Relaxed structures from a DFT study of interstitial F in GaN (P63mc)

They can include metastable forms, forms that only their symmetry keeps from distorting, and reference structures, such as a clean host or a free molecule. Many lattices were held, and may come from another functional.

A supercell with the defect (1 F, 96 Ga and 96 N atoms, charge +1), relaxed in r2SCAN:
193
Lattice="12.756 0 0 6.378 11.047 0 0 0 15.5782" pbc="T T T"
Ga 4.771 4.594 0
F 13.231 2.11 1.106
N 9.565 1.839 1.946
N 17.539 10.123 1.946
N 3.168 1.821 1.967
N 6.373 1.84 1.953
N 4.768 4.592 1.958
N 7.973 4.596 1.955
N 11.17 4.589 1.955
N 14.325 4.592 1.967
N 6.374 7.365 1.955
N 9.56 7.359 1.953
N 12.753 7.36 1.957
N 15.944 7.358 1.953
N 7.966 10.139 1.955
N 11.157 10.123 1.957
N 14.35 10.124 1.954
N 12.756 1.84 2.532
Ga 4.79 0.918 2.598
Ga 7.958 0.917 2.594
Ga 3.175 3.672 2.608
Ga 6.372 3.681 2.594
Ga 9.565 3.681 2.604
Ga 4.781 6.437 2.594
Ga 7.967 6.439 2.595
Ga 14.353 6.449 2.598
Ga 11.153 6.45 2.594
Ga 6.378 9.201 2.604
Ga 9.57 9.193 2.594
Ga 12.754 9.203 2.594
Ga 15.936 9.192 2.594
Ga 11.058 0.859 2.657
Ga 1.71 0.835 2.769
Ga 12.741 3.823 2.768
N 7.984 0.923 4.549
N 6.38 3.681 4.548
N 4.785 6.444 4.548
N 7.974 6.443 4.549
N 12.761 9.207 4.548
N 15.955 9.212 4.549
N 4.792 0.922 4.555
N 11.168 0.923 4.594
N 3.186 3.679 4.566
N 9.575 3.685 4.56
N 11.162 6.445 4.551
N 14.357 6.449 4.555
N 6.386 9.208 4.56
N 9.569 9.204 4.551
N 1.634 0.899 4.68
N 12.758 3.725 4.679
Ga 6.387 1.842 5.192
Ga 9.563 1.85 5.215
Ga 12.772 1.849 5.246
Ga 3.225 1.85 5.245
Ga 4.789 4.605 5.191
Ga 7.969 4.604 5.191
Ga 11.14 4.626 5.247
Ga 14.377 4.627 5.245
Ga 6.379 7.359 5.191
Ga 9.567 7.363 5.191
Ga 12.759 7.368 5.192
Ga 15.952 7.37 5.192
Ga 7.983 10.094 5.247
Ga 11.167 10.125 5.192
Ga 14.354 10.127 5.19
Ga 17.547 10.116 5.215
N 6.383 1.841 7.145
N 4.789 4.604 7.145
N 7.969 4.603 7.145
N 6.378 7.359 7.145
N 9.566 7.362 7.144
N 12.757 7.366 7.145
N 15.949 7.366 7.145
N 11.164 10.123 7.145
N 14.351 10.125 7.143
N 3.201 1.844 7.186
N 9.568 1.84 7.163
N 12.758 1.841 7.187
N 11.153 4.609 7.187
N 14.36 4.609 7.186
N 7.975 10.114 7.187
N 17.541 10.125 7.163
Ga 1.602 0.916 7.805
Ga 4.799 0.913 7.794
Ga 7.969 0.915 7.787
Ga 11.16 0.918 7.804
Ga 3.204 3.689 7.801
Ga 6.378 3.681 7.789
Ga 9.554 3.684 7.794
Ga 12.757 3.688 7.806
Ga 4.784 6.442 7.789
Ga 7.972 6.442 7.788
Ga 11.161 6.457 7.794
Ga 14.353 6.458 7.794
Ga 6.375 9.191 7.795
Ga 9.579 9.196 7.795
Ga 12.758 9.205 7.788
Ga 15.941 9.203 7.787
N 4.796 0.912 9.743
N 7.967 0.915 9.74
N 3.201 3.687 9.744
N 6.377 3.68 9.745
N 9.555 3.683 9.741
N 4.783 6.442 9.745
N 7.973 6.443 9.744
N 11.162 6.456 9.743
N 14.351 6.456 9.743
N 6.374 9.192 9.741
N 9.579 9.198 9.743
N 12.757 9.205 9.744
N 15.939 9.201 9.74
N 1.597 0.918 9.766
N 11.16 0.918 9.764
N 12.756 3.684 9.766
Ga 3.211 1.847 10.357
Ga 6.38 1.841 10.386
Ga 9.55 1.846 10.364
Ga 12.755 1.839 10.386
Ga 4.789 4.604 10.391
Ga 7.965 4.604 10.386
Ga 11.143 4.616 10.354
Ga 14.368 4.616 10.358
Ga 6.377 7.355 10.386
Ga 9.566 7.362 10.387
Ga 12.757 7.368 10.388
Ga 15.947 7.364 10.385
Ga 7.976 10.101 10.354
Ga 11.166 10.123 10.388
Ga 14.349 10.124 10.384
Ga 17.536 10.107 10.364
N 6.375 1.841 12.342
N 9.534 1.849 12.316
N 3.22 1.852 12.304
N 4.781 4.599 12.347
N 7.963 4.601 12.342
N 11.124 4.624 12.3
N 14.377 4.622 12.304
N 6.373 7.355 12.342
N 9.56 7.359 12.343
N 12.753 7.361 12.345
N 15.944 7.359 12.342
N 7.974 10.081 12.3
N 11.158 10.123 12.345
N 14.347 10.123 12.342
N 17.532 10.091 12.316
N 12.75 1.836 12.391
Ga 1.672 0.866 12.853
Ga 11.082 0.873 12.882
Ga 12.749 3.774 12.854
Ga 4.79 0.917 12.982
Ga 7.955 0.915 12.98
Ga 3.187 3.68 12.977
Ga 6.373 3.68 12.984
Ga 9.556 3.686 12.971
Ga 4.78 6.438 12.984
Ga 7.967 6.439 12.982
Ga 14.352 6.449 12.982
Ga 11.153 6.451 12.98
Ga 6.377 9.192 12.971
Ga 9.57 9.192 12.98
Ga 12.753 9.202 12.983
Ga 15.933 9.191 12.98
N 1.645 0.874 14.796
Ga 12.748 1.835 14.848
N 12.742 3.747 14.797
N 4.776 0.919 14.941
N 7.968 0.919 14.937
N 11.115 0.892 14.867
N 3.169 3.669 14.942
N 6.371 3.68 14.941
N 9.566 3.68 14.932
N 4.779 6.437 14.941
N 7.968 6.44 14.939
N 11.157 6.44 14.939
N 14.347 6.436 14.941
N 6.377 9.204 14.932
N 9.562 9.202 14.939
N 12.753 9.203 14.939
N 15.942 9.2 14.937
Ga 3.167 1.825 15.571
Ga 6.371 1.839 15.575
Ga 9.559 1.844 15.564
Ga 7.967 4.6 15.576
Ga 11.165 4.594 15.562
Ga 14.327 4.59 15.571
Ga 6.374 7.359 15.576
Ga 9.562 7.36 15.574
Ga 12.753 7.361 15.576
Ga 15.941 7.357 15.575
Ga 7.968 10.132 15.562
Ga 11.158 10.123 15.576
Ga 14.347 10.123 15.575
Ga 17.539 10.115 15.564

A supercell with the defect (1 F, 36 Ga and 36 N atoms, charge +1), relaxed in PBEsol with r2SCAN's correction to the forces for the k-mesh:
73
Lattice="9.5416 0 0 4.7708 8.2633 0 0 0 10.3637" pbc="T T T"
Ga 4.763 4.589 0.004
Ga 9.541 7.344 0
F 10.065 1.828 1.103
N 6.358 1.833 1.945
N 4.757 4.585 1.949
N 7.945 4.581 1.95
N 9.536 7.339 1.948
N 12.717 7.346 1.945
N 3.157 1.813 1.966
N 11.104 4.571 1.955
N 6.346 7.367 1.956
N 9.527 1.848 2.522
Ga 4.768 0.911 2.579
Ga 3.169 3.662 2.586
Ga 6.347 3.672 2.588
Ga 4.765 6.42 2.586
Ga 7.943 6.427 2.573
Ga 11.123 6.42 2.579
Ga 7.85 0.861 2.663
Ga 9.519 3.798 2.73
Ga 1.708 0.835 2.79
N 4.786 0.914 4.527
N 3.185 3.675 4.532
N 6.359 3.678 4.533
N 4.776 6.424 4.531
N 7.962 6.43 4.522
N 11.137 6.435 4.527
N 7.953 0.92 4.602
N 1.634 0.898 4.697
N 9.543 3.706 4.654
Ga 9.553 1.843 5.225
Ga 3.238 1.859 5.201
Ga 6.346 1.854 5.182
Ga 4.769 4.592 5.183
Ga 7.92 4.615 5.195
Ga 11.169 4.616 5.193
Ga 6.37 7.293 5.203
Ga 9.546 7.346 5.181
Ga 12.729 7.322 5.179
N 6.328 1.848 7.119
N 3.22 1.856 7.125
N 4.76 4.586 7.136
N 7.908 4.609 7.124
N 11.16 4.606 7.125
N 6.356 7.29 7.125
N 9.535 7.34 7.136
N 12.717 7.309 7.117
N 9.533 1.833 7.21
Ga 1.671 0.865 7.642
Ga 7.866 0.868 7.681
Ga 9.533 3.766 7.67
Ga 4.768 0.91 7.791
Ga 3.182 3.672 7.793
Ga 6.343 3.674 7.782
Ga 4.764 6.411 7.786
Ga 7.948 6.424 7.797
Ga 11.124 6.425 7.786
N 1.651 0.877 9.571
Ga 9.528 1.834 9.617
N 9.527 3.732 9.62
N 4.768 0.918 9.737
N 7.899 0.89 9.651
N 3.169 3.664 9.743
N 6.356 3.673 9.73
N 4.769 6.429 9.734
N 7.946 6.428 9.742
N 11.131 6.42 9.734
Ga 3.159 1.821 10.359
Ga 6.356 1.84 10.356
Ga 7.948 4.586 10.355
Ga 11.113 4.577 10.359
Ga 12.721 7.342 10.355
Ga 6.355 7.365 10.352
